When HgZn3Te4 (Pm) is calculated with revPBE0, the theoretical widest gap near the Fermi level is 2.109 eV and the theoretical gap between filled and empty levels is 2.109 eV.

We ran evGW@r2SCAN on orthorhombic Cd6SSe2Te3 (Pmm2, No. 25) and found that its theoretical widest gap near the Fermi level is 1.183 eV and its theoretical gap between filled and empty levels is 1.183 eV.

When Si at the P position (Si_P) (next to 4 Al) in tetragonal GaAlPSb (P-4m2, No. 115) (1 in every 8 substituted) is calculated with r²SCAN, the theoretical widest gap near the Fermi level is 0.764 eV and the theoretical gap between filled and empty levels is 0.000 eV.

When MgZn2O3 (alloy, P63mc) is measured, the band gap is 3.99 eV (film, optical transmission). We ran LDA on In at the Zn position (In_Zn) in tetragonal MgZn2O3 (I4/mmm, No. 139) (1 in every 10 substituted) and found that its theoretical widest gap near the Fermi level is 1.052 eV and its theoretical gap between filled and empty levels is 0.000 eV.

When a neutral native S interstitial (S_i) in orthorhombic Cd5ZnSTe5 (Pmm2, No. 25) (24-atom simulation cell) is calculated with DD-PBE0+SOC, the theoretical widest gap near the Fermi level is 1.056 eV and the theoretical gap between filled and empty levels is 1.056 eV.

When monoclinic MgPb7Se8 (C2/m, No. 12) is calculated with HSE06, the theoretical widest gap near the Fermi level is 0.988 eV and the theoretical gap between filled and empty levels is 0.988 eV.

When RbLaTl2I6 (R3) is calculated with DD-RSH-CAM, the theoretical widest gap near the Fermi level is 4.725 eV and the theoretical gap between filled and empty levels is 4.725 eV.

When Li substituting for In in InSiTe3 (P-31m) (1 in 6) is calculated with r2SCAN+D4, the theoretical widest gap near the Fermi level is 0.567 eV and the theoretical gap between filled and empty levels is 0.000 eV.

When P at the Te position (P_Te) in orthorhombic CdZn2S2Te (Imm2, No. 44) (1 in every 5 substituted) is calculated with GGA-PBEsol (remark: doubtful: it relaxed to a cell whose proportions differ from the given one's by over 8%), the theoretical widest gap near the Fermi level is 0.423 eV and the theoretical gap between filled and empty levels is 0.000 eV.

When SnO2 (P42/mnm) is measured, the band gap is 3.6 eV (300 K, optical). When pyrite-type SnO2 (Pa-3) is calculated with LDA, the theoretical widest gap near the Fermi level is 0.935 eV and the theoretical gap between filled and empty levels is 0.935 eV.

Experiment gives undoped BeS (F-43m) a band gap of 5.5 eV. When Si at the Be position (Si_Be) in zinc-blende beryllium sulfide (F-43m, No. 216) (1 in every 27 substituted) is calculated with r²SCAN, the theoretical widest gap near the Fermi level is 2.319 eV and the theoretical gap between filled and empty levels is 0.469 eV.

We ran GGA-PBEsol on the neutral Mg vacancy (V_Mg) (next to 3 S and 1 Se) in rhombohedral Mg3Zn4S2Se5 (R3m, No. 160) (42-atom simulation cell) (remark: doubtful: the moment doesn't fit the electron count, so bands are partly filled on this k-mesh) and found that its theoretical widest gap near the Fermi level is 1.492 eV and its theoretical gap between filled and empty levels is 0.000 eV.